We ran DFT-PBE on BaPtAs (space group P6$_3$/mmc, hexagonal) and found that its electronic density of states near the Fermi level (within about 0.4 eV) is 0.570 states/eV per atom. We ran DFT (LDA) on TaNbN$_2$ (space group P$\bar{6}$m2, hexagonal) and found that its length of lattice vector a is 2.913 Å, its c lattice constant is 5.695 Å, its D$_{calc}$ is 11.98 g/cm³, its average distance from each atom to its closest neighbor is 2.200 Å and its average nearest-neighbor distance around Ta (CN = 6) is 2.197 Å. When Rh (space group Fm-3m) is calculated with WC, the electronic density of states near the Fermi level (within about 0.4 eV) is 1.339 states/eV per atom, the intraband plasma frequency ω$_p$ (isotropic average) is 10.23 eV and the mean ρ$_0$ × λ over crystal directions is 3.220 10⁻¹⁶ Ω m². Measurements on it find a plasma energy of 4.16 eV (from infrared Drude fit, optical). Measurements on Rh (Fm-3m) find a product of resistivity and mean free path of 4.5 10⁻¹⁶ Ω m² (film, by Fuchs' model, Fuchs-Sondheimer fit of resistivity against thickness). We ran PBE+D3 on LaCuSn (space group P63/mmc) (remark: doubtful: it includes the strain energy of another functional's geometry) and found that its heat of formation is -0.53 eV atom⁻¹. We ran PET-MAD-S 1.6+D3(BJ) (machine-learned potential) on CsK$_3$Cd$_2$Hg$_2$Sb$_4$ (space group Pm, monoclinic) (1 + 1 superlattice) and found that its B$_0$ is 25 GPa. We ran PET-OMat-S (machine-learned potential) on Mg$_3$Zn$_3$SSe$_5$ (space group Cm, monoclinic) (1 + 1 superlattice) and found that its Debye temperature derived from elastic moduli is 264.1 K. When a sheet of BiAsSe2Te is calculated with DFT (LDA) (remark: doubtful), the VBM depth below vacuum is 5.82 eV. We ran DFT (LDA) on a sheet of GaSe (two layers, turned 180°, Se over Se) and found that its electron affinity is 4.08 eV. When GeC$_3$ (space group P$\bar{4}$m2, tetragonal) is calculated with PET-MAD-S 1.6 (machine-learned potential), the heat of formation is 0.84 eV atom⁻¹. We ran HSE06@PBE on a 2D sheet of PtS$_2$ (two layers, turned 180°, S over a deeper S) and found that its calculated electronic band gap is 1.79 eV. We ran PBE+D3(BJ) on Al$_2$AsPS$_4$Se$_4$ (space group P2, monoclinic) (1 + 1 superlattice) and found that its average electron effective mass is 0.69 m_0. We ran DFT-PBE on MgInNb$_6$ (space group P$\bar{4}$m2, tetragonal) (2 + 2 superlattice) (remark: doubtful: the average over energy may be far from the value at the Fermi level itself, and can even change the other way) and found that its electronic density of states near the Fermi level (within about 0.4 eV) is 1.281 states/eV per atom. We ran DFT (LDA) on La$_2$CF (space group R$\bar{3}$m, rhombohedral) and found that its volume is 18.3 Å³ per atom. When PbSnSSe (space group P4/mmm, tetragonal) is calculated with rev-vdW-DF2, the volume is 28.2 Å³ per atom. We ran DFT-PBE on CeLaTa$_2$S$_2$ (space group P4mm, tetragonal) and found that its electronic density of states near the Fermi level (within about 0.4 eV) is 1.495 states/eV per atom. We ran revPBE+D3 on a 2D sheet of SnS$_2$ (two layers, parallel, S over Sn) and found that its calculated electronic band gap is 1.35 eV. We ran DFT-PBEsol on HfPdCdZn (space group Pmmm, orthorhombic) (remark: doubtful: the average over energy may be far from the value at the Fermi level itself, and can even change the other way) and found that its electronic density of states near the Fermi level (within about 0.4 eV) is 0.585 states/eV per atom. We ran DFT-PBEsol on ZrHfCN (space group P4/mmm) and found that its electronic density of states near the Fermi level (within about 0.4 eV) is 0.238 states/eV per atom, its isotropic shear modulus μ (Hill approximation) is 196.1 GPa, its polycrystalline Young's modulus (Hill) is 470.6 GPa, its C$_{11}$ is 514.8 GPa, its C$_{12}$ is 163.7 GPa and its C$_{13}$ is 107.7 GPa. When a 2D sheet of MoSe$_2$ (two layers, turned 180°, Se over Se) is calculated with DFT-HSE06, the electron affinity is 3.74 eV. We ran DFT-PBE on a 2D sheet of ZrS$_2$ (two layers, turned 180°, S over S) and found that its VBM depth below vacuum is 6.36 eV. We ran SevenNet-l3i5 (machine-learned potential) on In$_3$NAs$_2$ (space group Imm2, orthorhombic) and found that its volume is 23.8 Å³ per atom. We ran DFT-HSE06 on a 2D sheet of WTe$_2$ (two layers, turned 180°, Te over W) (remark: doubtful: the step to a band edge, which was taken from another method's bands, may not hold here) and found that its electron affinity is 3.50 eV. When CsRbSnCl$_6$ (space group F$\bar{4}$3m, cubic) (1 + 1 superlattice) is calculated with DFT (LDA) (remark: doubtful), the reciprocal of the direction-averaged inverse hole effective mass is 1.533 m_0. We ran DFT-r2SCAN on cubic LaAlO$_3$ and found that its volume is 10.9 Å³ per atom. In experiments on it, the volume is 11.11 Å³/atom (diffraction). We ran MACE-MPA-0 (machine-learned potential) on TaNbC$_2$ (space group P$\bar{6}$m2, hexagonal) and found that its C$_{44}$ is 42.42 GPa, its Γ-point frequency of the computational cell's topmost phonon branch is 559.5 cm⁻¹, its Poisson's ratio (Voigt–Reuss–Hill average) is 0.376, its polycrystalline longitudinal elastic wave velocity v$_l$ is 6.334 km/s, its v$_t$ (polycrystal) is 2.825 km/s and its Debye temperature derived from elastic moduli is 417.9 K. We ran DFT-PBE on Li$_4$GaBSb$_2$ (space group R$\bar{3}$m, rhombohedral) (1 + 1 superlattice) and found that its B$_0$ is 36 GPa. When ZnGeAsP (space group P-4) (2 + 2 superlattice) is calculated with SevenNet-l3i5 (machine-learned potential), the volume is 21.9 Å³ per atom. When BaSrZr$_2$O$_6$ (space group P4/mmm, tetragonal) is calculated with HSE06@PBE, the calculated electronic band gap is 5.05 eV. We ran EAM (force field) on FeCuNi2 (space group P2/m) and found that its isotropic shear modulus μ (Hill approximation) is 64.57 GPa, its polycrystalline Young's modulus (Hill) is 168.5 GPa, its Γ-point frequency of the computational cell's topmost phonon branch is 306.5 cm⁻¹, its Poisson's ratio (Voigt–Reuss–Hill average) is 0.305, its polycrystalline longitudinal elastic wave velocity v$_l$ is 5.145 km/s and its v$_t$ (polycrystal) is 2.727 km/s. We ran DFT-PBE on Al$_2$SbAs (space group P$\bar{4}$m2, tetragonal) (4 + 4 superlattice) and found that its volume is 26.8 Å³ per atom. When cubic Laves phase SrPd2 (space group Fd-3m) is calculated with DFT-PBE, the electronic density of states near the Fermi level (within about 0.4 eV) is 0.460 states/eV per atom. We ran PBE+D3(BJ) on a sheet of InS (two layers, turned 180°, S over a hollow) and found that its calculated electronic band gap is 1.33 eV.